WIrO6 (#123), +1% biaxial strain parallel to (100) by PET-MAD-S 1.6 (machine-learned potential) -> volume 13.6 Å³/atom
Ga3AsSb2 (#119), +2.4% axial strain in the [001] direction by DFT-PBE -> volume 28.2 Å³/atom
delta′-dititanium nitride, -0.8% biaxial strain parallel to (001) by DFT-PBEsol -> volume 12.2 Å³/atom [measured: unstrained Ti2N (I41/amd): volume 12.58 Å³/atom (diffraction)]
CuBiSCl2 (#63), +2% axial strain in the [100] direction by PET-OMat-S+D3(BJ) (machine-learned potential) -> volume 21.3 Å³/atom [measured: unstrained CuBiSCl2 (Cmcm): volume 21.81 Å³/atom (diffraction)]
4H-germanium by GFN1-xTB (tight binding) -> volume 24.4 Å³/atom [measured: Ge (Fd-3m): volume 22.63 Å³/atom (diffraction)]
BaSrZr2O6 (#123), under 12 GPa pressure by rigid-ion Morse (force field) -> volume 13.8 Å³/atom
ScIn4Al3N8 (#6) by PET-OMAD-S+D3(BJ) (machine-learned potential) -> volume 13.1 Å³/atom
NbV6Fe6C8 (#175) by DFT-PBE -> volume 9.5 Å³/atom
MgNiO2 (C2/m), +1.5% biaxial strain in the (001) plane by rigid-ion Morse (force field) -> volume 9.5 Å³/atom
TiC (titanium carbide) (#194) by RPBE -> volume 12.4 Å³/atom [measured: TiC (Fm-3m): volume 10.13 Å³/atom (diffraction)]
SnSi3O8 (Fmm2), at 3 GPa by WC -> volume 19.4 Å³/atom
HfTiNbN3 (#156) by PET-OMat-S (machine-learned potential) -> volume 10.8 Å³/atom
Pb2ZrSnO6 (Fm-3m), at 5 GPa by AM05 -> volume 13.4 Å³/atom
In2GaSb3 (Imm2), +3.6% uniaxial strain along [100] by AM05 -> volume 33.4 Å³/atom
Mo5RuAl2 (P-4m2), -1.6% biaxial strain in the (110) plane by SevenNet-0 (machine-learned potential) -> volume 15.1 Å³/atom
YSc5GaN7 (#8) by PET-OMAD-S+D3(BJ) (machine-learned potential) -> volume 11.1 Å³/atom
Ga4SbAs3 (#215) by PET-OMat-S+D3(BJ) (machine-learned potential) -> volume 24.4 Å³/atom
VO2(B) (C2/m) by MACE-MPA-0 (machine-learned potential) -> volume 12.0 Å³/atom [measured: volume 11.42 Å³/atom (diffraction)]
bct silicon (#139) by DFT (LDA) -> volume 20.9 Å³/atom [measured: Si (Fd-3m): volume 20.02 Å³/atom (298 K, diffraction)]
AuNi2 (#139), magnetic moments reversed on every other (110) plane by DFT-PBEsol -> volume 12.6 Å³/atom
Sc3Ga2Al3N8 (#6) by DFT-PBEsol -> volume 12.0 Å³/atom
zinc-blende cadmium sulfide (#216) by DFT (LDA) -> volume 24.1 Å³/atom [measured: volume 24.81 Å³/atom (diffraction)]
AgCu5Cl6 (#156), +1.5% axial strain in the [11-20] direction by PET-OMat-S+D3(BJ) (machine-learned potential) -> volume 19.7 Å³/atom
ScAlO3 (scandium aluminate) (#148) by DFT (LDA) -> volume 9.8 Å³/atom [measured: ScAlO3 (Pnma): volume 9.30 Å³/atom (283 K, diffraction)]